| compound | space group | case | measured | theory | remark | result |
|---|---|---|---|---|---|---|
| Zn2Nb2Te5 | P1 | - | - | r²SCAN+rVV10 | - | ρ 6.38 g cm⁻³; energy relative to the most stable decomposition products 61 meV per atom; cohesive energy 3.76 eV/atom; density of states at the Fermi level 0.26 per eV per atom |
| BiNbSbSe6 | P-1 | - | - | DFT-r2SCAN | - | enthalpy of formation -0.52 eV/atom |
| Fe2Al2Si3 | Fmm2 | - | - | DFT-r2SCAN | - | ρ 4.58 g cm⁻³; energy relative to the most stable decomposition products 262 meV per atom; cohesive energy 4.35 eV/atom; density of states at the Fermi level 0.19 per eV per atom |
| CuMg4O10V2 | C2 | - | - | r²SCANh | - | enthalpy of formation -2.54 eV/atom |
| CaAuSb | F-43m | - | CaAuSb (P63/mmc): volume 23.85 Å³/atom (diffraction) | r²SCAN+rVV10 | - | volume 25.4 A^3/atom |
| Al2N4NiZr | R3m | - | - | DFT-r2SCAN | - | ρ 5.02 g cm⁻³; energy relative to the most stable decomposition products 232 meV per atom; cohesive energy 5.70 eV/atom |
| Ba3Se5Si | I4/mcm | - | - | SCAN | - | volume 30.4 A^3/atom |
| AlCdF7Sr | P21/c | - | - | DFT-r2SCAN | - | ρ 4.86 g cm⁻³; energy relative to the most stable decomposition products 12 meV per atom; cohesive energy 4.84 eV/atom |
| ordered Sr0.4Ca0.6O | Pmmn | - | - | DFT-r2SCAN | - | ρ 4.12 g cm⁻³; energy relative to the most stable decomposition products 28 meV per atom; cohesive energy 5.50 eV/atom |
| Nd3Mn3Fe8B4 | P6/mmm | - | - | DFT-r2SCAN | - | enthalpy of formation -0.13 eV/atom |
| CNi | P-3m1 | - | - | r²SCAN+rVV10 | - | enthalpy of formation 0.04 eV/atom |
| Ca2MgO3 | Pmn21 | - | - | PET-MAD, harmonic, on a structure that the potential relaxed and DFT didn't | - | MLIP-predicted lowest ω_opt(Γ) (< 0 if imaginary) 24 cm⁻¹; maximum phonon frequency at Γ from a machine-learned interatomic potential (no NAC) 708 cm⁻¹; lowest phonon frequency at cell-doubling wavevectors from a machine-learning potential (negative if imaginary) 11 cm⁻¹; largest imaginary phonon frequency from a machine-learning potential (given as negative, 0 if none) 0 cm⁻¹; upper limit of the phonon spectrum predicted by an ML potential 708 cm⁻¹; average vibrational frequency calculated with a machine-learned force field 323 cm⁻¹ |
| CuNiSc2 | Pm-3m | (211) facet, NM calculation | - | DFT-r2SCAN | - | γ_surf 1.56 J/m² |
| CaCuMgSe4V | P1 | - | - | DFT-r2SCAN | the magnetic order is undecided | net spin moment 0.10 μB per atom |
| Co3NiS4 | P1 | - | - | r²SCAN+rVV10 | - | enthalpy of formation -0.47 eV/atom |
| BNiPd | Pmn21 | - | - | DFT-r2SCAN | - | enthalpy of formation -0.17 eV/atom |
| Li2MoTe3 | Amm2 | - | - | DFT-r2SCAN | - | site magnetic moment (max.) 1.11 Bohr magnetons; magnetic polarization J 0.00 T; magnitude of the spin polarization at the Fermi level 0.00 %; E(lowest non-FM order) − E(FM) -44 meV per magnetic atom |
| VCrGe2 | P21 | - | - | DFT-r2SCAN | - | volume 14.6 A^3/atom |
| NaLi3S2 | P-3m1 | (10-10) surface | - | DFT-r2SCAN | perhaps lowered by a distortion | γ_surf 0.42 J/m² |
| cubic CsK2Sb | - | - | - | DFT-r2SCAN | - | net spin moment 0.00 μB per atom |
| As4Ca3Fe2Pd2 | C2/m | - | - | DFT-r2SCAN | - | net spin moment 0.00 μB per atom |
| Co9NbTa2 | R-3m | (0001) facet | - | DFT-r2SCAN | - | γ_surf 2.45 J/m² |
| MoO6Zr2 | P-1 | - | - | r²SCAN+U, by a search for non-collinear orders | - | net magnetic moment (non-collinear calculation) 2.00 μB per formula unit |
| Sb2Se7Si | P-1 | - | - | r²SCAN+rVV10 | - | calculated min. direct gap 1.35 eV |
| Au2Ni2Se5 | P21/m | - | - | r²SCAN+rVV10 | - | enthalpy of formation -0.21 eV/atom |
| As3Cr2In | R3m | - | - | r²SCAN+rVV10 | - | net spin moment 0.06 μB per atom |
| O3Te | C2 | (13-1) facet | - | DFT-r2SCAN | may be polar | γ_surf 0.61 J/m² |
| B5BaO4 | Pmn21 | - | - | DFT-PBEsol | - | enthalpy of formation -1.95 eV/atom |
| Hf2SiTa4W6 | R-3m | - | - | DFT-r2SCAN | - | net spin moment 0.00 μB per atom |
| OTi2 | Pnnm | - | - | DFT-r2SCAN | - | calculated band gap E_g 0.00 eV |
| MnMo2O4 | Fd-3m | double counting: following, bands: pbesol, kelvin: 600 | - | PBEsol+DMFT at 600 K, paramagnetic | - | calculated energy gap of the paramagnetic state from dynamical mean-field theory 0.8 eV; DMFT long-time local moment along one axis in the paramagnetic state, maximum over sites 4.82 Bohr magnetons; largest single-axis instantaneous local moment from dynamical mean-field theory 4.84 Bohr magnetons |
| Mn3Fe6Ir3Ga4 | Cm | - | - | DFT-r2SCAN | - | net spin moment 1.13 μB per atom |